Calculated properties

* Pd3Pt2Ni3 in R3m, at 16 GPa: EAM (force field) volume 12.5 Å³ per atom
* AlGaN2 in #164: DFT (r2SCAN) volume 8.8 Å³ per atom
* C18H10Cl2O2S2 in #2, 0.5 GPa: r²SCAN+D3(BJ) volume 10.6 Å³ per atom; vs experimental value: C18H10Cl2O2S2 (P-1) at ambient pressure: volume 11.20 Å³/atom (130 K, diffraction)
* HfSnPt2Se8 in #12: rev-vdW-DF2 volume 23.2 Å³ per atom
* V2InO6 in C2/m, +1.5% biaxial strain in the (001) plane: PET-OMat-S (machine-learned potential) volume 12.1 Å³ per atom
* Ti2TaVGe2 in #71: DFT-PBEsol volume 15.5 Å³ per atom
* Hf3Ga2 in #127: mBEEF volume 18.8 Å³ per atom
* MnNi7 in Fm-3m, at 4 GPa: MEAM (force field) volume 10.9 Å³ per atom
* Pb5CdSe3Te3 in #156, -1.5% biaxial strain parallel to (11-20): GFN1-xTB (tight binding) volume 27.4 Å³ per atom
* Ba2HfSe4 in #11: MACE-MPA-0 (machine-learned potential) volume 34.8 Å³ per atom
* elpasolite cesium sodium scandium chloride, -1% biaxial strain parallel to (001): DFT (r2SCAN) volume 28.6 Å³ per atom
* Pb3ZnTaNbO9 in #156: DFT-PBEsol volume 13.3 Å³ per atom